DFT results

| Compound | Symmetry | System | Theory | Remark | Result | experimental value |
|---|---|---|---|---|---|---|
| MgB2GeO6 | R-3 | neutral B vacancy, 40-atom cell, from the pure elements | r²SCAN | - | defect formation enthalpy ΔH_f 10.70 eV | - |
| YAl | Cmcm | (001) face, 8.8 Å thick film | MACE-MPA-0 (machine-learned potential) | - | surface formation energy 1.14 J m⁻² | - |
| SnPt2O6 | C2/m | - | rev-vdW-DF2 | - | V/N 12.4 Å³ per atom | - |
| Hf2VC3 | P-3m1 | N substituting for C (next to 3 Hf and 3 V), 1/12 substitution | r²SCAN | - | energy of substitution -1.75 eV | - |
| Ag2TeS3 | Cc | (010) face, 17.0 Å thick film | PBEsol | - | valence band maximum below the vacuum level 4.97 eV | - |
| GeO2 | Cc | - | PBEsol | - | E_f -1.66 eV/atom | GeO2 (phase not stated): formation enthalpy = -580 kJ/mol, or -2.004 eV/atom (298 K) |
| SnGe4C2Si | I-4 | - | PBEsol | - | V/N 17.2 Å³ per atom | - |
| CdBeHg2Te4 | I-42m | - | WC | - | electron effective mass 0.04 mₑ | - |
| MgIr2In | P4/mmm | - | v2-sregTM | - | DOS near E_F (about ±0.4 eV) 0.334 states/eV per atom | - |
| Co3Ag2Cu3 | Cm | neutral Co vacancy (next to 2 Ag, 4 Co and 6 Cu), 24-atom cell, from the pure elements | PET-OMat-S (machine-learned potential) | - | defect formation enthalpy ΔH_f 0.73 eV | - |
| Na2TlAs | P21/m | - | PBEsol | - | V/N 25.5 Å³ per atom | - |
| CaAuZn2 | Cmcm | (010) face, 9.9 Å thick film | BEEF-vdW | doubtful | DOS near E_F (about ±0.2 eV) 0.581 states/eV per atom | - |
| ZrNbO4 | C2/m | neutral vacancy on the Zr sublattice, periodic cell with 36 atoms | r²SCAN | - | average outward displacement of the defect's nearest neighbors 0.177 Å; largest displacement magnitude among host-lattice atoms 0.435 Å | - |
| ZnGe2O5 | C2/c | - | PBEsol | - | electron effective mass 0.26 mₑ | - |
| Sr5Bi3O | Fmmm | Sn substituting for Bi (9-fold site), 1 in 12 | HSEsol | doubtful: the cells may differ in a second way, such as a distortion that only some of them made, so their differences needn't come from the stated change | DOS near E_F (about ±0.4 eV) 0.129 states/eV per atom | - |
| SrSbS2I | P21/m | (010) face, 10.5 Å thick film | PBEsol | - | surface formation energy 0.19 J m⁻² | - |
| Cu2AlTeSe2 | Cmc21 | (100) face, 5.9 Å thick film | r²SCAN | - | computed bandgap 0.00 eV | - |
| Cd4SeTe3 | Amm2 | - | TASK | - | computed bandgap 1.61 eV | - |
| MgAl2S4 | I-42m | - | PET-OMat-S+D3(BJ) (machine-learned potential) | - | V/N 21.1 Å³ per atom | MgAl2S4 (Pnma): volume = 19.10 Å³/atom (diffraction) |
| V6TeSe | Pm-3 | - | HSE06 | - | DOS near E_F (about ±0.4 eV) 0.413 states/eV per atom; enthalpy of mixing ΔH_mix from the Pm-3n end members V3Te and V3Se 24.88 meV atom⁻¹ | - |
| Y8Ge5Sn | I-4 | Sb substituting for Ge (site 1 of 2), 1 in 10 | PBEsol | - | energy of substitution -0.33 eV | - |
| CaLaNiCu | Amm2 | (010) face, 5.9 Å thick film | HSEsol | doubtful: it includes the strain energy of another functional's geometry | surface formation energy 1.01 J m⁻² | - |
| Sn2GeTe4 | P-1 | Bi substituting for Sn, 1 in 10 | PBEsol | - | energy of substitution 0.15 eV | - |
| Ti2TaNbO8 | Cm | - | r²SCAN | - | DOS near E_F (about ±0.4 eV) 0.554 states/eV per atom | - |